Simulation summary

ordered Ge0.75Si0.25 in R3m, (11-20) in-plane biaxial strain of +2.4%, no out-of-plane cell relaxation / PBEsol / theoretical band gap: 0.0 eV
thortveitite-type Sc2Si2O7, (001) biaxial strain, ε = +3% / GLLB-SC (remark: doubtful) / electron band mass: 2.37 m_e
Al3BiSc2O9 in Cmmm / PBE / orientationally averaged effective hole mass (harmonic average): 0.994 m_e
Ge2C3 in R3m, (0001) biaxial strain, ε = -2.25% / r2SCAN+rVV10 / lattice parameter a: 2.808 Å / cell length c: 46.68 Å / ρ: 5.665 g/cm3 / mean nearest-neighbour distance: 1.762 Å / shortest Ge–X distance (X in the first shell): 1.842 Å / largest Ge–ligand distance in the first coordination shell: 2.500 Å
cubic perovskite MnRbF3 / PBEsol / lattice parameter a: 4.206 Å / ρ: 4.404 g/cm3 / mean nearest-neighbour distance: 2.277 Å / shortest Rb–X distance (X in the first shell): 2.974 Å / largest Rb–ligand distance in the first coordination shell: 2.974 Å [expt.: a = 4.24 Å, density = 4.298 g/cm³ (single crystal, 298 K, X-ray lattice constant)]
SnLi8O6 in P6_3cm / rigid-ion Morse (force field) / bulk modulus B: 102 GPa
ordered W0.5Mo0.5S2, 2D slab, both in-plane lattice constants changed by +1.5% / PBEsol / theoretical direct gap E_g,dir: 1.656 eV
Ti4Cu3O12 in Im-3 / PBEsol / theoretical band gap: 0.0 eV
ordered Ge0.5Si0.5O2 in Fmmm, under 8 GPa / HSE06@PBE / theoretical band gap: 6.5 eV
PdCoGe2 in Pmm2 / PBEsol / ρ: 9.320 g/cm3 / mean nearest-neighbour distance: 2.437 Å / lattice parameter a: 3.252 Å / b: 3.370 Å / cell length c: 5.050 Å / mean Co-site bond distance (CN = 10): 2.644 Å
InAgOSe in Pmm2 / LDA (remark: doubtful: it includes the strain energy of another functional's geometry) / formation enthalpy: -0.2 eV per atom
AlYN2 in C2 / rSCAN / electron band mass: 0.67 m_e
Fe3LaSi2 in P6/mmm, (0001) biaxial strain, ε = +1.2% / PBE (remark: doubtful) / total energy per atom referenced to zero strain: 2.791 meV atom⁻¹
Fe2SbTe in P-6m2 / PBEsol / ρ: 8.908 g/cm3 / mean nearest-neighbour distance: 2.532 Å / lattice parameter a: 3.967 Å / cell length c: 4.939 Å / mean Fe-site bond distance (CN = 8): 2.569 Å
BaPd2P2 in P4/mmm / r²SCAN / cell volume per atom: 21 Å3/atom
GaAlPSb in R3m, +3% biaxial strain in the (10-10) plane, other dimensions held / PET-OMat-S (machine-learned potential) / total energy per atom referenced to zero strain: 18.54 meV atom⁻¹ / direction-averaged in-plane stress σ_ip (positive for tension): 3.713 GPa